First-principles data

In₄S₃Te₃, 2D form by PBE → calculated energy gap 0.00 eV
Ge₃Si [P4̄m2], -1% isotropic strain within the (100) plane by PBEsol (remark: doubtful: the gap is so narrow that the bands may be crossed or inverted) → calculated energy gap 0.14 eV
BNbC₂ [P6₃mc] by optB88-vdW → calculated energy gap 0.00 eV
ZnCd₄MgS₆ [P3m1] by HSE06@PBE → calculated energy gap 2.33 eV
Al₂PBi [R3m], with the lattice vectors of Al₂PSb by r2SCAN → calculated energy gap 0.18 eV
Al₂YLaO₆ [R32], -2.4% isotropic strain within the (0001) plane by HSE06@PBE → calculated energy gap 6.44 eV
HgKSb [P6₃/mmc], ε = -4.5% along [11̄00], all other strain components zero by PBE → calculated energy gap 0.00 eV [experimental value: HgKSb (P63/mmc): band gap = 0.2 eV (roughly, an indirect gap, at 10 K, by angle-resolved photoemission, on a single crystal)]
barium titanate (BaTiO₃) [Amm2] by GW (G0W0@PBE) → calculated energy gap 3.94 eV [experimental value: BaTiO3 (perovskite, P4mm): band gap = 3.22 eV]